Task: estimate the r²SCANh result for In5AlP5As (space group P3m1).
Answer: computed smallest direct gap 1.399 eV

Q: What does DFT-PBEsol give for HfTa3Nb4 (space group I4/mmm)?
A: The density of states within about 0.4 eV of the Fermi level is 1.437 states/eV per atom and the energy relative to the P4/mmm order is 1.262 meV/atom.

Task: estimate the SevenNet-l3i5 (machine-learned potential) result for Au2Ta2C (space group R-3m, No. 166).
Answer: elastic constant C44 46.75 GPa, Poisson's ratio (Hill average) 0.388, longitudinal speed of sound in a polycrystal 4.027 km/s, transverse speed of sound in a polycrystal 1.722 km/s and elastic Debye temperature 231.0 K

Task: estimate the LAK result for Y2MgO4 (space group Cmce, No. 64) (remark: doubtful: it includes the strain energy of another functional's geometry).
Answer: formation energy -3.52 eV/atom

Task: estimate the SCAN0 result for MgSnPbTe3 (space group Imm2, No. 44) (+3% (100) biaxial strain).
Answer: computed band gap 1.01 eV

Task: estimate the DFT (r2SCAN) result for RuIrNi2Al4 (space group Pmm2) (+2.25% biaxial strain in the (001) plane).
Answer: lattice constant a 3.049 Å, lattice constant b 4.205 Å, lattice constant c 8.082 Å, density 8.310 g/cm³, mean distance to the nearest neighbour 2.497 Å and shortest distance from Ir to its first shell of neighbours 2.530 Å

Q: What does rSCAN give for Sr2IrPtSi2 (space group P-4m2)?
A: The density of states within about 0.2 eV of the Fermi level is 0.303 states/eV per atom.

Q: What does DFT-PBEsol give for VCaS3 (space group Cmc2_1, No. 36)?
A: The density is 3.340 g/cm³, the mean distance to the nearest neighbour is 2.395 Å, the lattice constant a is 6.408 Å, the lattice constant b is 10.79 Å, the lattice constant c is 5.383 Å and the mean distance from the Ca site to its 12 nearest neighbours is 3.191 Å.

Q: What does DFT (r2SCAN) give for WScO4 (space group I4_1/a, No. 88) (in the LuWO4 lattice)?
A: The mean distance to the nearest neighbour is 1.932 Å and the mean distance from the Sc site to its 8 nearest neighbours is 2.314 Å.

Q: What does DFT-PBEsol give for Ni9Hf2Mg (space group P4/mmm, No. 123) (+2.4% (001) biaxial strain)?
A: The density of states within about 0.4 eV of the Fermi level is 0.912 states/eV per atom, the spin polarisation near the Fermi level is -15.22 %, the largest spin moment on one atom is 0.295 μB and the mean in-plane stress, positive in tension is 5.258 GPa.

Q: What does DFT-PBEsol give for Rh5Ta (space group Cmmm, No. 65) (-0.5% (010) biaxial strain)?
A: The volume is 14.0 Å³/atom.

Task: estimate the DFT-PBEsol result for In3Te2 (space group R-3m) (at 3 GPa).
Answer: density of states within about 0.2 eV of the Fermi level 0.316 states/eV per atom

Q: What does vdW-DF-C09 give for AlIr2Nb (space group Fm-3m, No. 225)?
A: The volume is 15.2 Å³/atom.

Q: What does DFT (LDA) give for HgCd2BeMg2Se6 (space group Pm, No. 6)?
A: The hole mass (harmonic mean over directions) is 0.255 m_e.

Q: What does DFT (LDA) give for CuMg2 (space group Fm-3m, No. 225) (in the Mg2Ni lattice)?
A: The bulk modulus is 70 GPa.

Task: estimate the DFT-PBEsol result for CrMoSb4 (space group Cm, No. 8).
Answer: computed band gap 0.00 eV

Q: What does DFT (r2SCAN) give for Cu3IrSc4 (space group I4/mmm, No. 139) (I4/mmm ordering, 42% unlike pairs)?
A: The density is 6.939 g/cm³, the mean distance to the nearest neighbour is 2.785 Å, the lattice constant a is 4.554 Å and the lattice constant c is 25.97 Å.

Q: What does N12 give for Ni3CoPt4Mn (space group Imm2, No. 44)?
A: The net magnetic moment is 0.85 μB/atom.

Task: estimate the BLYP result for alpha-MoNiO4 (+2.4% (100) biaxial strain).
Answer: largest spin moment on one atom 1.543 μB
Measurements on unstrained MoNiO4 (C2/m) find an ordered moment of 1.45 μB (for Ni, 1.5 K, neutron powder diffraction).

Task: estimate the HSE06+D3(BJ) result for Sn3Se2Te4 (space group P-3m1, No. 164).
Answer: computed band gap 0.00 eV

Q: What does GW (G₀W₀@r²SCAN) give for Al4InN2P3 (space group R3m, No. 160) (+1% (0001) biaxial strain)?
A: The computed band gap is 0.98 eV.

Q: What does hybrid DFT (HSE06) give for GdAgOTe (space group P4/nmm)?
A: The volume is 20.8 Å³/atom.

Task: estimate the PET-OMAD-S (machine-learned potential) result for CdPd5Sb (space group P4/mmm, No. 123).
Answer: shear modulus (Hill average) 46.96 GPa, Young's modulus (Hill average) 127.4 GPa, elastic constant C11 184.7 GPa, elastic constant C12 118.6 GPa, elastic constant C13 133.7 GPa and elastic constant C33 190.6 GPa

Q: What does hybrid DFT (HSE06) give for Al5Ni4Co (space group P3m1, No. 156) (2 GPa)?
A: The density of states within about 0.2 eV of the Fermi level is 0.298 states/eV per atom, the spin polarisation near the Fermi level is -15.81 % and the largest spin moment on one atom is 1.878 μB.